Task: estimate the r2SCANh result for Sr2CaB6O12 in No. 148 (fixed Ba2CaB6O12 cell).
Answer: calculated direct band gap 6.606 eV and median energy of optical transitions 12.90 eV

Task: estimate the TASK result for BeCuGaSe3 in No. 9 ((001) biaxial strain, ε = -1%).
Answer: calculated direct band gap 1.927 eV

Q: What does GLLB-SC give for hexagonal delafossite ScCuO2 (strained +3% in shear between [11-20] and [1-100])?
A: The calculated direct band gap is 4.686 eV.
Experimentally, unstrained ScCuO2 (3-layer polytype, R-3m) has an optical gap of 3.88 eV (powder, UV-vis absorption spectra).

Q: What does rev-vdW-DF2 give for HfSn2S5Se in No. 8 (P = 1.5 GPa)?
A: The calculated direct band gap is 0.791 eV.

Task: estimate the HSE06+D3 result for Si2HCl5 in No. 14.
Answer: calculated direct band gap 6.192 eV

Q: What does LDA give for a sheet of As2Sb2STe5?
A: The calculated direct band gap is 0.544 eV.

Q: What does HSEsol give for AgAlSe2 (silver aluminium selenide) in No. 115 ((001) biaxial strain, ε = -1.5%)?
A: The calculated direct band gap is 1.766 eV and the median energy of optical transitions is 6.408 eV.
Measurements on unstrained AgAlSe2 (chalcopyrite, I-42d) find a band gap of 2.55 eV.

Q: What does r2SCAN0 give for kesterite CZTSe (uniaxial strain ε = -3% along [100])?
A: The calculated direct band gap is 1.547 eV.
As measured, unstrained Cu2ZnSnSe4 (I-4) has a band gap of 1.04 eV.

Task: estimate the HSE06 result for Hg3Zn2Se5 in R3m.
Answer: calculated direct band gap 0.372 eV

Task: estimate the HSE06 result for Cu4Cd2SnSiS2Se6 in No. 8.
Answer: calculated direct band gap 1.227 eV

Q: What does HSE06 give for HfO2 (hafnia) in No. 60 (uniaxial strain ε = +1.5% along [001])?
A: The calculated direct band gap is 6.402 eV, the strain energy per atom is 1.911 meV/atom and the uniaxial stress σ (positive in tension) is 3.602 GPa.
Measurements on unstrained HfO2 (phase not stated) find a smallest direct gap of 5.9 eV.

Task: estimate the SOGGA11-X result for double perovskite Cs2NaYbCl6 ((001) biaxial strain, ε = +2.4%) (remark: 4f levels left out).
Answer: calculated direct band gap 8.197 eV

Q: What does HSE06 give for MgCd6ZnS8 in No. 111?
A: The calculated direct band gap is 2.517 eV.

Task: estimate the DD-RSH-CAM result for NaNbWO6 in No. 113 ((001) biaxial strain, ε = -1%).
Answer: calculated direct band gap 4.981 eV

Task: estimate the MGGAC result for Au3NbSeTe3 in No. 160.
Answer: calculated direct band gap 1.539 eV

Task: estimate the HSE06 result for Ba3ZnAs2O in No. 123 (P = 0.5 GPa).
Answer: calculated direct band gap 1.088 eV